At the MACE-MPA-0 (machine-learned potential) level, HfSnSi4CGe5 (R3) (remark: doubtful: it relaxed to a cell whose proportions differ from the given one's by over 8%; without LO-TO splitting) shows a highest zone-center phonon of 689 cm-1.
According to PET-OMat-S (machine-learned potential), Ge3Pb4C5 (P3m1) (remark: without LO-TO splitting) has a highest zone-center phonon of 1204 cm-1.
At the MACE-MPA-0 (machine-learned potential) level, CrSn<sub>2</sub>TaO<sub>8</sub> (Immm) (remark: without LO-TO splitting) shows a highest zone-center phonon of 782 cm-1.
At the SevenNet-l3i5+D3(BJ) (machine-learned potential) level, K<sub>2</sub>Cu<sub>2</sub>TiSe<sub>4</sub> (C222) (remark: without LO-TO splitting) shows a highest zone-center phonon of 316 cm-1.
According to GGA-PBEsol, TiFe<sub>2</sub>In (P4/mmm) (remark: without LO-TO splitting) has a highest zone-center phonon of 299 cm-1.
At the SevenNet-0 (machine-learned potential) level, LiOsAs<sub>2</sub>O<sub>6</sub> (R3) (remark: without LO-TO splitting) shows a highest zone-center phonon of 674 cm-1.
According to PET-OMat-S (machine-learned potential), V<sub>3</sub>Co (P6<sub>3</sub>/mmc) (remark: without LO-TO splitting) has a highest zone-center phonon of 316 cm-1.
At the rVV10 level, C<sub>18</sub>H<sub>12</sub>N<sub>2</sub>S<sub>2</sub> (P-1) (remark: without LO-TO splitting) shows a highest zone-center phonon of 3166 cm-1.
At the PET-MAD-S 1.6 (machine-learned potential) level, InCuAl<sub>2</sub>O<sub>4</sub> (P-6m2) (-0.75% uniaxial strain along [11-20]) (remark: without LO-TO splitting) shows a highest zone-center phonon of 776 cm-1.
At the PET-OMat-S (machine-learned potential) level, Hf<sub>2</sub>P<sub>3</sub> (Cmcm) (remark: without LO-TO splitting) shows a highest zone-center phonon of 435 cm-1.
At the rVV10 level, Hf<sub>2</sub>TiV<sub>2</sub>Se<sub>10</sub> (P-3m1) (remark: without LO-TO splitting) shows a highest zone-center phonon of 277 cm-1.
According to MEAM (force field), Co5Al6 (Immm) (remark: without LO-TO splitting) has a highest zone-center phonon of 610 cm-1.
At the GGA-PBEsol level, CoLi<sub>7</sub> (Fm-3m) (remark: not the ground state; without LO-TO splitting) shows a highest zone-center phonon of 446 cm-1.
At the PET-MAD-S 1.6 (machine-learned potential) level, Sn<sub>2</sub>Ge<sub>11</sub>Si (R3m) (remark: without LO-TO splitting) shows a highest zone-center phonon of 382 cm-1.
According to EAM (force field), Pd4Au2Ag3 (C2/m) (remark: without LO-TO splitting) has a highest zone-center phonon of 183 cm-1.
At the r²SCAN level, Ag<sub>2</sub>FeCuSb<sub>2</sub>O<sub>8</sub> (P-4) (remark: without LO-TO splitting) shows a highest zone-center phonon of 698 cm-1.
According to r2SCAN+D3(BJ), C10H16N2O3Se4 (C2/c) (on the lattice of C10H16N2O3S4) (remark: without LO-TO splitting) has a highest zone-center phonon of 3221 cm-1.
According to MACE-MPA-0 (machine-learned potential), Ga<sub>5</sub>Al<sub>2</sub>N<sub>5</sub>Sb<sub>2</sub> (R3m) (remark: without LO-TO splitting) has a highest zone-center phonon of 681 cm-1.
According to WC, a 2D sheet of WS<sub>2</sub> (-1% biaxial strain in its plane) (remark: without LO-TO splitting) has a highest zone-center phonon of 439 cm-1.
According to PET-OMat-S (machine-learned potential), NiAgSn<sub>8</sub> (C222) (remark: without LO-TO splitting) has a highest zone-center phonon of 167 cm-1.
According to vdW-DF3-opt1, CO<sub>2</sub> (P4<sub>2</sub>/mnm) (at 2 GPa) (remark: without LO-TO splitting) has a highest zone-center phonon of 2327 cm-1. In experiments on CO2 (alpha-CO2 (cubic), Pa-3), the highest zone-centre phonon is 2344 cm⁻¹ (film, 65 K, infrared transmission spectroscopy).
According to PET-OMat-S (machine-learned potential), Au<sub>6</sub>BBi<sub>2</sub> (Fm-3m) (remark: without LO-TO splitting) has a highest zone-center phonon of 373 cm-1.
According to GGA-PBEsol, L12 Pd<sub>3</sub>Au (Pm-3m) (remark: without LO-TO splitting) has a highest zone-center phonon of 211 cm-1.
According to GGA-PBEsol, Mg<sub>3</sub>HgN<sub>2</sub>O (P4/mmm) (remark: without LO-TO splitting) has a highest zone-center phonon of 627 cm-1.
At the SevenNet-l3i5 (machine-learned potential) level, Pb<sub>3</sub>Sc<sub>2</sub>Cr<sub>2</sub>As<sub>2</sub>O<sub>5</sub> (I4/mmm) (remark: without LO-TO splitting) shows a highest zone-center phonon of 664 cm-1.
According to rVV10, C<sub>5</sub>H<sub>3</sub>ClN<sub>2</sub>O<sub>2</sub> (P1) (at 2 GPa) (remark: without LO-TO splitting) has a highest zone-center phonon of 3155 cm-1.
At the SevenNet-l3i5+D3(BJ) (machine-learned potential) level, ScInAl2O6 (P-3m1) (remark: without LO-TO splitting) shows a highest zone-center phonon of 757 cm-1.
According to GGA-PBEsol, CdGaBiSe (R3m) (remark: without LO-TO splitting) has a highest zone-center phonon of 216 cm-1.
According to rVV10, C<sub>8</sub>H<sub>10</sub>ClN<sub>3</sub>O (P-1) (at 1.5 GPa) (remark: without LO-TO splitting) has a highest zone-center phonon of 3429 cm-1.
According to Stillinger-Weber (force field), Hg3Zn2S5 (Cm) (remark: without LO-TO splitting) has a highest zone-center phonon of 442 cm-1.
According to GGA-PBEsol, LaPt<sub>4</sub>Si (Cmmm) (remark: without LO-TO splitting) has a highest zone-center phonon of 289 cm-1.
According to SevenNet-l3i5 (machine-learned potential), Hf<sub>3</sub>TiFe<sub>4</sub> (P4/mmm) (remark: without LO-TO splitting) has a highest zone-center phonon of 280 cm-1.